Calculated properties

According to DFT-LDA, WMoS3Se (space group P3m1, #156) has a calculated max. energy gap near E_F of 0.679 eV and a calculated E_LUMO − E_HOMO of 0.679 eV.
At the PBE+D2 level, a 2D form of titanium disulfide (space group P-3m1, #164) (5-layer-thick film) shows a density of states N(E) averaged over approximately E_F ± 0.2 eV of 0.167 states/eV per atom.
According to DFT (PBEsol), VTaO4 (space group Cmmm, #65) has a net magnetization of 0.32 Bohr magnetons per atom.
According to HSE06@PBE, a (110)-oriented Na4H3F surface (space group P4/mmm, #123) (d_slab = 12.0 Å) has an EA of 0.76 eV.
At the DFT (PBEsol) level, TiAu4 (space group I4/m, #87) shows a volume of 16.7 Å³ per atom.
According to r2SCAN meta-GGA, a (010)-oriented ordered TiSi0.5Ge0.5 surface (space group C2/m, #12) (d_slab = 3.6 Å) has a density of states N(E) averaged over approximately E_F ± 0.2 eV of 1.184 states/eV per atom.
According to DFT-LDA, the (10-10) surface of Cs2ZrF6 (space group P-3m1) (5.4 Å film) has an ionisation energy of 7.49 eV.
At the DFT-LDA level, a (100)-oriented sodium aurate surface (space group C2/m, #12) (d_slab = 11.9 Å) shows an ionisation energy of 5.88 eV.
At the r2SCAN+D4 level, the (11-20) surface of Ga2NP (space group P3m1) (5.3 Å film) shows an EA of 4.25 eV.
At the PBE+D3(BJ) level, WMoS2Se2 (space group P3m1, #156) shows a calculated max. energy gap near E_F of 0.620 eV and a calculated E_LUMO − E_HOMO of 0.620 eV. In experiments on WMoS2Se2 (alloy, P63/mmc), the optical gap is 1.74 eV (nanostructure, UV-Vis absorbance).
At the r2SCAN meta-GGA level, a (11-20)-oriented wurtzite aluminum arsenide surface (space group P6_3mc, #186) (d_slab = 16.0 Å) (remark: doubtful: it includes the strain energy of another functional's geometry) shows a surface energy of 0.79 J m⁻².
At the DFT-LDA level, Li2SrGeS4 (space group I-42m) shows a formation energy of -1.38 eV per atom.